1. NbSBr2 in C2: HSE06+D3 length of lattice vector a 13.03 Å, unit cell dimension b 4.913 Å, unit-cell parameter c 6.992 Å, density 4.406 g cm⁻³, average distance from each atom to its closest neighbor 2.381 Å, lattice parameter β (conventional cell) 106.3 °
2. Hf2TiN in Cmmm: optB88-vdW ΔH_f -1.0 eV per atom
3. UCu2P2O10 in C2/m, (010) biaxial strain, ε = +2%: HSE03 net magnetic moment μ 0.0 μB per atom
4. Mg3BN3 in P4/mmm, ε_[001] = +1%, uniaxial: PET-OMat-S (machine-learned potential) V/N 11 Å^3/atom [measured: unstrained Mg3BN3 (P63/mmc): volume 12.46 Å³/atom (diffraction)]
5. Ba2Ni3P3 in Immm: MACE-MPA-0 (machine-learned potential) V/N 21 Å^3/atom
6. oP10-FeB4, +3% biaxial strain parallel to (001), zero out-of-plane strain: r2SCAN+rVV10 calculated bandgap 0.0 eV [measured: unstrained FeB4 (Pnnm): band gap 0 eV (a metal, no gap)]
7. Ti4CdSiC2 in P-6m2: r²SCAN bulk modulus B_0 145 GPa
8. Sn5C4O in Immm, (001) biaxial strain, ε = -1.5%: HSE06 density of states within about 0.2 eV of the Fermi energy 0.115 states/eV per atom, energy difference ΔE with respect to the unstrained lattice 6.517 meV per atom, average in-plane normal stress (+ tensile, − compressive) -5.238 GPa
9. Co2Ag2Ir3 in Cm, (001) biaxial strain, ε = +1.6%: HSE06 (remark: doubtful: it relaxed to a cell whose proportions differ from the given one's by over 8%) density of states within about 0.2 eV of the Fermi energy 0.346 states/eV per atom, degree of spin polarisation around E_F -4.55 %, max. atomic spin moment m_s 2.354 μB, energy difference ΔE with respect to the unstrained lattice 5.591 meV per atom, average in-plane normal stress (+ tensile, − compressive) 3.621 GPa
10. InAlPAs in Cm: r²SCAN V/N 24 Å^3/atom
11. Zr4RuSi4 in C2/m: PBEsol density of states within about 0.2 eV of the Fermi energy 0.481 states/eV per atom
12. Mg2Sc2MnS6 in C2/m: PBEsol max. atomic spin moment m_s 4.218 μB
13. Pt4Ni3PdAu4In4 in I4mm: r²SCAN density of states within about 0.4 eV of the Fermi energy 0.383 states/eV per atom
14. HgCd3S3Te in P3m1: Stillinger-Weber (force field) V/N 27 Å^3/atom
15. Rh3NiCu2 in P4mm: revTPSS density of states within about 0.2 eV of the Fermi energy 1.249 states/eV per atom
16. Li2MgCdN2 in R3m: PET-OMat-S (machine-learned potential) G_VRH 52.61 GPa, polycrystalline Young's modulus (Hill) 132.8 GPa, single-crystal elastic constant C11 157.6 GPa, single-crystal elastic constant C12 42.40 GPa, single-crystal elastic constant C13 76.60 GPa, single-crystal elastic constant C33 132.9 GPa
17. C17H13F3O5S in P-1, under 1 GPa: DD-r2SCANH calculated bandgap 3.4 eV
18. InAl5P3Sb3 in P3m1, (0001) biaxial strain, ε = +1.6%: mBEEF energy difference ΔE with respect to the unstrained lattice 5.372 meV per atom, average in-plane normal stress (+ tensile, − compressive) 2.107 GPa
19. Sb2O3 in P-421c: MS2 reciprocal of the direction-averaged inverse hole effective mass 2.264 m_e
20. Ta3Ni in Pm-3n: HSE06 Voigt-Reuss-Hill Poisson ratio ν_VRH 0.294, speed of sound (longitudinal, polycrystalline) 4.788 km/s, v_t (polycrystal) 2.585 km/s, θ_D from elastic constants 339.1 K
21. CIn4Cl6O in R3m, under 1 GPa: r2SCAN+D3(BJ)-ATM (remark: doubtful) reciprocal of the direction-averaged inverse hole effective mass 1.137 m_e
22. RbNa2Au3BiP in R3m: PBEsol calculated bandgap 0.2 eV
23. Cd3Mg3Se2Te4 in Cm: MACE-MPA-0 (machine-learned potential) G_VRH 12.63 GPa, polycrystalline Young's modulus (Hill) 33.85 GPa, Voigt-Reuss-Hill Poisson ratio ν_VRH 0.340, speed of sound (longitudinal, polycrystalline) 3.415 km/s, v_t (polycrystal) 1.680 km/s, θ_D from elastic constants 174.5 K
24. W2Si in P-31m, +2% biaxial strain in the (0001) plane: HSE06 calculated bandgap 0.0 eV
25. TaVTi2Se8 in P-1: PET-OMat-S (machine-learned potential) (remark: doubtful: it includes the strain energy of another functional's geometry) ΔH_f -0.9 eV per atom
26. C4H4AlI3N2 in P-1: rVV10 (remark: doubtful) CBM effective mass 4.07 m_e
27. AgCdAsS4 in I-4: EV93 reciprocal of the direction-averaged inverse hole effective mass 0.971 m_e
28. MoPO5 in C2/c, under 4 GPa: PBEsol (remark: doubtful: two programs disagree under PBEsol) max. atomic spin moment m_s 0.819 μB
29. PtHgF6 in R-3, ε_[0001] = +1.6%, uniaxial: HSE06 V/N 15 Å^3/atom
30. La2CoNiC in P4/mmm: MACE-MPA-0 (machine-learned potential) ΔH_f -0.2 eV per atom
31. Hf2Zr3N4 in P-3m1, (0001) biaxial strain, ε = -1.5%: r²SCAN V/N 13 Å^3/atom
32. MgAl2PbO6 in R3: r²SCAN single-crystal elastic constant C33 291.1 GPa, single-crystal elastic constant C44 99.31 GPa, Voigt-Reuss-Hill Poisson ratio ν_VRH 0.257, speed of sound (longitudinal, polycrystalline) 7.223 km/s, v_t (polycrystal) 4.129 km/s, θ_D from elastic constants 634.2 K